Simulation summary

- Sr6InAl [I4/mmm], (100) surface, 5.7 Å film: HSE06 (remark: doubtful) density of states within about 0.2 eV of the Fermi level 0.650 states/eV per atom
- Y8As4PSe3 [R-3m], neutral As vacancy (site 2 of 2), 32-atom cell, from the pure elements: PBEsol defect formation energy 3.77 eV
- monoclinic LaSe2 [No. 14]: HSE06 theoretical widest gap near the Fermi level 0.794 eV, theoretical gap between filled and empty levels 0.794 eV; vs measured: LaSe2 (P21/c): band gap = 1.06 eV (film, optical transmission)
- SnGe5SeTe5 [P1], Ga substituting for Sn, 1 in 4: HSE06 theoretical widest gap near the Fermi level 0.592 eV, theoretical gap between filled and empty levels 0.000 eV
- monoclinic CeRuSn(010) surface [No. 12], film thickness 4.8 Å: r2SCAN work function 3.88 eV
- orthorhombic RuRh5Al6(001) surface [No. 71], film thickness 6.3 Å: r²SCAN+D3(BJ)-ATM (remark: doubtful) density of states within about 0.2 eV of the Fermi level 0.393 states/eV per atom
- Co4PdNi [Amm2], (010) surface, 6.4 Å film: PBEsol net moment 1.37 μB/atom
- Ba2HgAs2 [Cmc21]: MACE-MPA-0 (machine-learned potential) energy of formation -0.86 eV/atom